With PBEsol+D3(BJ), we obtain for hexagonal GaTe (space group P63/mmc) (remark: doubtful: it includes the strain energy of another functional's geometry) a formation energy of -0.24 eV/atom. As measured, GaTe (C2/m) has a formation enthalpy of -78.8 kJ/mol (298 K, calorimetry).

With DFT (PBE), we obtain for Ni6TlIn3 (space group P63/mmc) a formation energy of -0.07 eV/atom.

Calculations on Cs2PbSnCl6 (space group P4/mmm) with PET-OMAD-S (machine-learned potential) yield a formation energy of -1.51 eV/atom.

With MACE-MPA-0 (machine-learned potential), we obtain for MoSiC2 (space group R3m) a formation energy of 0.14 eV/atom.

Calculations on Pb2ZrSnSe6 (space group Cm) with r2SCAN meta-GGA yield a formation energy of -0.72 eV/atom.

With MACE-MPA-0 (machine-learned potential), we obtain for IrCoSi2 (space group Pmc21) a formation energy of -0.61 eV/atom.

With r2SCAN meta-GGA, we obtain for Sn4C3Ge (space group P3m1) (remark: doubtful: it includes the strain energy of another functional's geometry) a formation energy of 0.73 eV/atom.

Calculations on AgLiTa2S6 (space group Cmmm) with PET-MAD-S 1.6 (machine-learned potential) yield a formation energy of -0.81 eV/atom.

With DFT (PBEsol), we obtain for In2AuSb3 (space group Cm) (P1 ordering) a formation energy of 0.05 eV/atom.

Calculations on SrSi2 (space group P6/mmm) with r2SCAN meta-GGA yield a formation energy of -0.35 eV/atom. In the lab, SrSi2 (I41/amd) shows a formation enthalpy of -120.9 kJ/mol (298 K, Knudsen effusion mass spectrometry and weight loss).

Calculations on In2AlAs3 (space group Cm) (Cm order) with DFT (PBEsol) (remark: doubtful: it includes the strain energy of another functional's geometry) yield a formation energy of -0.26 eV/atom.

With PBE+D3(BJ), we obtain for GaB3N2As2 (space group Imm2) a formation energy of 0.20 eV/atom.

With AM05, we obtain for Sn2Ge3C7 (space group P3m1) (remark: doubtful: it includes the strain energy of another functional's geometry) a formation energy of 1.00 eV/atom.

Calculations on Mg5S4Se (space group R3m) with DFT (PBEsol) yield a formation energy of -1.37 eV/atom.

Calculations on ZrSi2O6 (space group C2) with DFT (PBE) yield a formation energy of -2.95 eV/atom.

With MACE-MPA-0 (machine-learned potential), we obtain for ordered Sc0.75Al0.25N (space group C2/m) a formation energy of -1.71 eV/atom.

Calculations on ordered SrHf0.5Ti0.5O3 (space group Amm2) with r2SCAN meta-GGA (remark: doubtful: it includes the strain energy of another functional's geometry) yield a formation energy of -3.58 eV/atom.

Calculations on Ag3Cu2NiSn2 (space group Pmm2) with DFT-LDA yield a formation energy of 0.07 eV/atom.

With PET-MAD-S 1.6 (machine-learned potential), we obtain for ordered MgS0.6Se0.4 (space group R3m) a formation energy of -1.59 eV/atom.

Calculations on Li2NbBiSe6 (space group R-3) with DFT (PBE) (remark: doubtful: it includes the strain energy of another functional's geometry) yield a formation energy of -0.49 eV/atom.

Calculations on ordered Ge0.75Sn0.25 (space group P-4m2) with PET-OMAD-S (machine-learned potential) yield a formation energy of 0.04 eV/atom.

With PET-OMat-S (machine-learned potential), we obtain for NaCuCdTe2 (space group P-4m2) a formation energy of -0.32 eV/atom.

Calculations on tungsten triselenide (WSe3) (space group C2/m) with DFT (PBE) yield a formation energy of -0.04 eV/atom.

Calculations on Ba2PbHf3O9 (space group P4/mmm) with DFT (PBE) yield a formation energy of -3.11 eV/atom.

Calculations on GePS3 (space group Pc) with DFT (PBE) (remark: doubtful: it includes the strain energy of another functional's geometry) yield a formation energy of -0.25 eV/atom.

With MACE-MPA-0 (machine-learned potential), we obtain for HfNb3 (space group P2/m) a formation energy of 0.04 eV/atom.

With r2SCAN meta-GGA, we obtain for ordered Mg0.25Zn0.75O (space group R3m) a formation energy of -1.93 eV/atom.

With PET-OMAD-S (machine-learned potential), we obtain for AgPbAs (space group P42/mmc) a formation energy of 0.24 eV/atom.

Calculations on SbY3O6 (space group R3) with DFT (PBE) (remark: doubtful: it includes the strain energy of another functional's geometry) yield a formation energy of -2.88 eV/atom.

Calculations on AuHg (space group P63/mmc) with DFT (PBEsol) yield a formation energy of 0.01 eV/atom.

With r2SCAN meta-GGA, we obtain for ZrTiS4 (space group R-3m) a formation energy of -1.29 eV/atom.

With DFT-LDA, we obtain for HfZr2S6 (space group P-3m1) a formation energy of -1.49 eV/atom.